DFT results

* Bi1 Li1 O3 (Pccn): r2SCAN0 average volume per atom 11.3 Å³/atom
* Zr12Si3O28(PO4)F (P1), no spin: DFT (r2SCAN) average volume per atom 10.7 Å³/atom
* ordered Hg$_{0.75}$Zn$_{0.25}$Te (I$\bar{4}$2m): r2SCANh average volume per atom 33.3 Å³/atom
* Na$_5$H$_{13}$C$_4$P$_2$O$_{16}$ (C2/c): DFT (r2SCAN) average volume per atom 10.0 Å³/atom; vs measured: volume = 10.11 Å³/atom (diffraction)
* Ag2 In2 S1 Se3 (C2): r2SCAN+rVV10 average volume per atom 26.4 Å³/atom
* B3 Co7 Y2 (P6/mmm): DFT (r2SCAN) average volume per atom 11.5 Å³/atom
* Ca6 H1 O8 Ru1 (I4mm): DFT (r2SCAN) average volume per atom 13.2 Å³/atom
* N24 Pb1 Ta8 Zn15 (P1): r2SCANh average volume per atom 12.9 Å³/atom
* Bi1 Fe1 Sb14 Te24 (Cm): r2SCAN+rVV10 average volume per atom 32.5 Å³/atom
* Au1 I4 Li1 (P2$_1$/c): r2SCAN+D4 average volume per atom 34.0 Å³/atom; vs measured: volume = 33.09 Å³/atom (diffraction)
* Sr4AuCd3 (P4/mmm): DFT (r2SCAN) average volume per atom 31.4 Å³/atom
* As1 C1 Hf2 (P6$_3$/mmc): DFT-PBEsol average volume per atom 15.4 Å³/atom
* ordered HgSe$_{0.25}$S$_{0.75}$ (P$\bar{4}$3m): r2SCAN+rVV10 average volume per atom 26.4 Å³/atom
* RbCu2I3 (Pnma): r2SCAN+rVV10 average volume per atom 33.3 Å³/atom
* NdSiS3 (P21/c): hybrid DFT (HSE06) average volume per atom 22.5 Å³/atom
* GdHg (Pm-3m): DFT (r2SCAN) average volume per atom 26.0 Å³/atom; vs measured: volume = 25.72 Å³/atom (diffraction)
* Rh5 Te8 (P$\bar{3}$m1): r2SCAN+rVV10 average volume per atom 23.1 Å³/atom
* Cr3 Mg2 O8 (P6$_3$mc): r2SCAN+U average volume per atom 10.4 Å³/atom
* Bi3 Sc4 Te1 (Cmmm): DFT (r2SCAN) average volume per atom 26.7 Å³/atom
* Bi3 S6 Sb1 (P2$_1$/m): r2SCAN+D4 average volume per atom 26.1 Å³/atom
* Cu1 Mn1 Na1 Te2 (P3m1): r2SCAN+rVV10 average volume per atom 24.9 Å³/atom
* PbCd16Be7O24 (Pm): r2SCANh average volume per atom 12.6 Å³/atom
* GeSi7 (P-43m): optB86b-vdW average volume per atom 20.6 Å³/atom
* Bi2 Cu3 In1 (Cmcm): r2SCAN+rVV10 average volume per atom 20.0 Å³/atom
* ZnNiTe3O8 (C2): r2SCAN+U average volume per atom 14.5 Å³/atom
* Li3 O24 P5 W4 (Cc): r2SCAN+U average volume per atom 13.2 Å³/atom
* Cu2 Mg1 Se4 Si1 (I$\bar{4}$): r2SCAN+rVV10 average volume per atom 21.7 Å³/atom; vs measured: Cu2 Mg1 Se4 Si1 (Pmn21): volume = 21.98 Å³/atom (293 K, diffraction)
* Cu1 Nb1 Te2 (P2$_1$/m): r2SCAN+rVV10 average volume per atom 22.3 Å³/atom
* Bi3 Fe1 O6 (Cmc2$_1$): DFT (r2SCAN) average volume per atom 15.3 Å³/atom
* Ca3Mg5Si8O24 (P1): DFT (r2SCAN) average volume per atom 10.9 Å³/atom
* B1 Cu3 Se4 (I$\bar{4}$2m): r2SCANh average volume per atom 18.5 Å³/atom
* Hf1 Pd6 Sn1 (P4/mmm): DFT (r2SCAN) average volume per atom 15.9 Å³/atom